Simulation summary

## fluorite-type PtSn₂
DFT-PBEsol results
lowest zone-center optical phonon frequency (negative if imaginary): 130.4 1/cm

## GaP
DFT (LDA) results
direction-averaged hole mass m_h (harmonic mean): 0.203 m_0
measured: hole mass 0.67 m_e (300 K)

## trigonal Te in P3221
SevenNet-0 (machine-learned potential) results
remark: doubtful: it relaxed to a cell whose proportions differ from the given one's by over 8%
longitudinal wave velocity of the polycrystalline aggregate: 3.151 km s⁻¹
speed of sound (shear waves, polycrystal): 1.165 km s⁻¹
elastic Debye temperature θ_D: 123.1 K
measured: longitudinal speed of sound 2610 m/s, transverse speed of sound 1.41 km/s (polycrystal, 98% dense, ultrasonic pulse-echo), Debye temperature 153 K (low-temperature value)

## alpha′-Ag3In in Pm-3m, +2% uniaxial strain along [001]
MACE-MPA-0 (machine-learned potential) results
lowest zone-center optical phonon frequency (negative if imaginary): 77.72 1/cm

## wurtzite InAs in P6₃mc
PET-OMat-S (machine-learned potential) results
ΔH_f: -0.23 eV/atom
measured: InAs (F-43m): formation enthalpy -58.6 kJ/mol (298 K)

## Y2ScInN4 in R3m, -2.4% biaxial strain in the (0001) plane
DFT-PBE results
volume: 13.0 A^3/atom

## TiTaNb2Co8 in R3m
DFT-PBEsol results
ΔH_f: -0.25 eV/atom

## AgAlTe₂ in P3̄m1
PET-OMat-S (machine-learned potential) results
lowest zone-center optical phonon frequency (negative if imaginary): 48.84 1/cm

## WRuSi4 in C2/m
DFT-r2SCAN results
density of states within about 0.2 eV of the Fermi energy: 0.305 states/eV per atom

## WMo3Se8 in Pmm2, -3.6% biaxial strain in the (010) plane, other dimensions held
GFN1-xTB (tight binding) results
remark: doubtful: it relaxed to a cell whose proportions differ from the given one's by over 8%
strain-induced change in total energy: 28.41 meV per atom
average of the two in-plane principal stresses (tension taken as positive): -6.841 GPa

## InHgAsS₃ in Cc, +1.5% biaxial strain in the (001) plane
HSE06@PBE results
calculated bandgap: 1.49 eV

## SnO₂, sheet, +2% uniaxial strain in its plane, at right angles to a shortest lattice vector, other dimensions held
rSCAN results
ionization potential: 8.73 eV